crystal	space group	case	measured	functional	result
rhombohedral moly disulfide	-	+2% [0001] uniaxial strain	-	LDA	computed smallest direct gap 1.696 eV
trigonal ordered Na0.5Li0.5BeAs	P-3m1, #164	-	-	HSE06	computed smallest direct gap 2.550 eV
rhombohedral lithium indate (LiInO2)	R3m, #160	-	-	r2SCAN0	computed smallest direct gap 4.823 eV
CuPt-ordered In0.5Al0.5P	-	-1% [0001] uniaxial strain	In0.5Al0.5P (zincblende random alloy, F-43m): smallest direct gap 2.6 eV (film, low-temperature optical absorption)	optB88-vdW	computed smallest direct gap 1.583 eV
tetragonal Na2AsH	I4mm, #107	-	-	HSE06	computed smallest direct gap 1.740 eV
sphalerite (zinc monosulfide)	-	+2% [110] uniaxial strain	unstrained ZnS (zinc blende, F-43m): band gap 3.7 eV	HSE06	computed smallest direct gap 3.302 eV
monoclinic ordered ZnSe0.25S0.5Te0.25	Cm, #8	+3.6% [100] uniaxial strain	-	HSE06	computed smallest direct gap 1.532 eV; energy relative to the unstrained cell 7.127 meV/atom; uniaxial stress, positive in tension 2.799 GPa
cubic Cs2LaAgBr6	Fm-3m, #225	-	-	PBEsol	computed smallest direct gap 3.377 eV
trigonal ZrSn2S3Se3	P3m1, #156	+1.5% [11-20] uniaxial strain, lateral dimensions fixed	-	HSE06+D3(BJ)	computed smallest direct gap 1.912 eV; energy relative to the unstrained cell 2.106 meV/atom; uniaxial stress, positive in tension 1.917 GPa
tetragonal CaMgF4	I41/a, #88	-	-	PBEsol	computed smallest direct gap 7.002 eV
rhombohedral Na2SrGeCl6	R3, #146	lattice parameters set to Ag2SrGeCl6 values	-	DD-r2SCANH	computed smallest direct gap 6.543 eV
orthorhombic FrK3I4	Cmmm, #65	-	-	HISS+SOC	computed smallest direct gap 4.687 eV; hole mass (harmonic mean over directions) 1.047 m_e; shear modulus (Hill average) 5.39 GPa; Young's modulus (Hill average) 13.84 GPa; Poisson's ratio (Hill average) 0.284; longitudinal speed of sound in a polycrystal 2.238 km/s
orthorhombic CsNa2Bi	Pmmn, #59	-0.5% [010] uniaxial strain	-	HSE06	computed smallest direct gap 0.427 eV
matlockite-type BaFBr	P4/nmm	-	optical gap 7.6 eV (excitation spectrum threshold)	revM06	computed smallest direct gap 7.662 eV
monoclinic Rb2KTlBr4	P2/m, #10	-	-	RS-DDH	computed smallest direct gap 6.005 eV
RbTlO2	R-3m	-	-	r²SCAN	computed smallest direct gap 1.478 eV
half-Heusler TiIrSb	F-43m	+2.4% uniaxial strain along [110], other dimensions held	unstrained TiIrSb (F-43m): smallest direct gap 2.4 eV (powder, diffuse reflectance)	mBJ	computed smallest direct gap 1.728 eV
CaGeTe2	R-3m	-	-	SCAN0	computed smallest direct gap 2.831 eV
rhombohedral Ga2Al5N7	R3m, #160	-	-	HSE06	computed smallest direct gap 4.118 eV
CuAu-ordered GaAs0.5Sb0.5	-	-	GaAs0.5Sb0.5 (alloy, F-43m): band gap 0.81 eV	PBE0	computed smallest direct gap 1.150 eV
HgZn2Te3	C2	-	-	HSE06	computed smallest direct gap 1.431 eV
orthorhombic Si7C	Pmm2, #25	-2.4% [010] uniaxial strain	-	HSE06	computed smallest direct gap 0.341 eV; energy relative to the unstrained cell 7.260 meV/atom; uniaxial stress, positive in tension -5.652 GPa
monoclinic NaLiCdO2	C2/m, #12	biaxially strained by +2.25% in the (001) plane, cell otherwise fixed	-	HSE06	computed smallest direct gap 2.376 eV; mean in-plane stress, positive in tension 3.583 GPa
tetragonal RbAgCdTe2	I-4m2, #119	lattice parameters set to RbNaCdTe2 values	-	DD-r2SCANH	computed smallest direct gap 1.687 eV